Calculated properties

| compound | symmetry | system | theory | remark | result | experiment |
|---|---|---|---|---|---|---|
| Al7As3P3Sb | R3m, rhombohedral | - | r2SCAN | - | mass density 3.283 g cm⁻³; mean nearest-neighbour distance 2.422 Å; length of lattice vector a 4.001 Å; unit-cell parameter c 68.77 Å; mean Al-site bond distance (CN = 4) 2.454 Å | - |
| beryllium acetylide | P42/mnm, tetragonal | - | LC-ωPBE | - | calculated band gap 7.62 eV | - |
| N2ScTi2 | Immm, orthorhombic | - | optB86b-vdW | - | density of states within about 0.2 eV of the Fermi energy 0.554 states/eV per atom | - |
| GeMg4O8Sn | F-43m, cubic | - | rigid-ion Morse (force field) | - | isotropic aggregate VS 3.722 km s⁻¹; Debye temperature (elastic) 557.4 K | - |
| Th3P4-type zirconium(IV) nitride | - | +0.5% biaxial strain in the (110) plane | DD-RSH-CAM | - | calculated minimum direct band gap 1.518 eV | unstrained Zr3N4 (cubic (c-Zr3N4), I-43d): band gap 1.6 eV |
| BaBi2CaZn | Cmc21, orthorhombic | +1.5% biaxial strain in the (001) plane, other dimensions held | PET-OMAD-S+D3(BJ) (machine-learned potential) | - | lowest zone-centre optic mode frequency (negative when imaginary) 39.55 cm-1 | - |
| H2Rb2S | C2/c, monoclinic | on the lattice of K2H2S | B1WC | - | calculated minimum direct band gap 4.744 eV | - |
| Pt2Al3 | I4/mmm | - | r2SCAN | - | lowest zone-centre optic mode frequency (negative when imaginary) 80.23 cm-1 | - |
| BCu2GaS4 | I-4, tetragonal | - | PBEsol | - | lowest zone-centre optic mode frequency (negative when imaginary) 88.62 cm-1; average electronic part of the relative permittivity 8.589; lattice thermal conductivity (κxx + κyy + κzz)/3 at room temperature 8.172 W m⁻¹ K⁻¹; κL (⊥ c, 300 K) 7.984 W m⁻¹ K⁻¹; c-axis component of the lattice thermal conductivity tensor at room temperature 8.548 W m⁻¹ K⁻¹; orientation-averaged phonon thermal conductivity at room temperature for isotopically pure material 8.261 W m⁻¹ K⁻¹ | - |
| Sr3Ti2ZrO9 | P-3m1 | +2.4% biaxial strain in the (0001) plane | HSE03 | - | calculated minimum direct band gap 3.463 eV | - |
| GeNi2Sr | P63/mmc, hexagonal | - | r2SCAN | - | calculated band gap 0.00 eV | - |
| high-pressure clinoenstatite (magnesium metasilicate) | - | - | optPBE-vdW | without LO-TO splitting | maximum zone-center phonon frequency (no LO-TO splitting) 1029 cm-1 | MgSiO3 (R-3): highest zone-centre phonon 802 cm⁻¹ (powder, 293 K, Raman spectroscopy) |
| AuInZr4 | P2/m, monoclinic | - | PBEsol | - | density of states within about 0.4 eV of the Fermi energy 0.908 states/eV per atom; Γ-point frequency of the computational cell's topmost phonon branch 218.7 cm-1 | - |
| tantalum phosphide | I41md, tetragonal | +0.8% biaxial strain in the (001) plane | MACE-MPA-0 (machine-learned potential) | - | lowest zone-centre optic mode frequency (negative when imaginary) 97.65 cm-1 | - |
| Al2In4PSb5 | P3m1, trigonal | -1.5% biaxial strain in the (0001) plane | PBEsol | - | lowest zone-centre optic mode frequency (negative when imaginary) 22.80 cm-1 | - |
| NbMoCN | R3m | - | TM | - | heat of formation -0.53 eV per atom | - |
| Al2La3 | Immm, orthorhombic | on the lattice of La3In2 | PET-OMat-S (machine-learned potential) | - | lowest zone-centre optic mode frequency (negative when imaginary) -43.26 cm-1 | - |
| BeCd4Te5 | Imm2, orthorhombic | - | PET-MAD-S 1.6 (machine-learned potential) | without LO-TO splitting | maximum zone-center phonon frequency (no LO-TO splitting) 427 cm-1 | - |
| AuAgSb4 | P2/m | - | HSE06 | - | cell volume per atom 25.1 A^3/atom | - |
| CN2Nb2Ti2 | Imm2, orthorhombic | - | r2SCAN | - | mass density 6.557 g cm⁻³; mean nearest-neighbour distance 2.099 Å; length of lattice vector a 4.300 Å; lattice constant b 4.364 Å; unit-cell parameter c 8.681 Å; average distance from the Ti site to its first coordination shell 2.140 Å | - |
| GaKPo2 | I4/mcm, tetragonal | - | optB88-vdW | - | calculated minimum direct band gap 0.534 eV | - |
| AlSb2Zr | Amm2, orthorhombic | - | HSE06 | - | calculated band gap 0.00 eV | - |
| HfMgPd2 | Fm-3m, cubic | +3% biaxial strain in the (111) plane, other dimensions held | PET-OMat-S (machine-learned potential) | without LO-TO splitting | maximum zone-center phonon frequency (no LO-TO splitting) 245 cm-1 | - |
| Au2MoNi | P4mm, tetragonal | - | PBEsol | - | mass density 15.38 g cm⁻³; mean nearest-neighbour distance 2.634 Å; length of lattice vector a 2.752 Å; unit-cell parameter c 7.820 Å; mean Au-site bond distance (CN = 12) 2.829 Å | - |
| Ag3Ba2LiY2 | I4mm, tetragonal | -1.5% uniaxial strain along [001] | LAK | - | density of states within about 0.2 eV of the Fermi energy 0.869 states/eV per atom | - |
| AsCu3S3Se | R3m, rhombohedral | - | PBEsol | - | heat of formation -0.21 eV per atom | - |
| Cd2HgBe2Se5 | R3m | - | PBEsol | - | Debye temperature (elastic) 215.2 K | - |
| CGe2Si5 | P3m1, trigonal | - | MACE-MPA-0 (machine-learned potential) | without LO-TO splitting | maximum zone-center phonon frequency (no LO-TO splitting) 473 cm-1 | - |
| chalcopyrite cadmium tin arsenide | - | +0.8% biaxial strain in the (110) plane | LDA | without LO-TO splitting | maximum zone-center phonon frequency (no LO-TO splitting) 224 cm-1 | - |
| O8Si3Sn | Cmmm, orthorhombic | on the lattice of GeSi3O8 | HSE06 | - | calculated minimum direct band gap 6.666 eV | - |
| lutetium scandate | P21/m, monoclinic | - | r2SCAN+rVV10 | - | cell volume per atom 11.8 A^3/atom | - |
| MnSiO3 | R-3 | - | PBEsol | - | incompressibility 196 GPa | MnSiO3 (clinopyroxene P21/c): bulk modulus 102 GPa |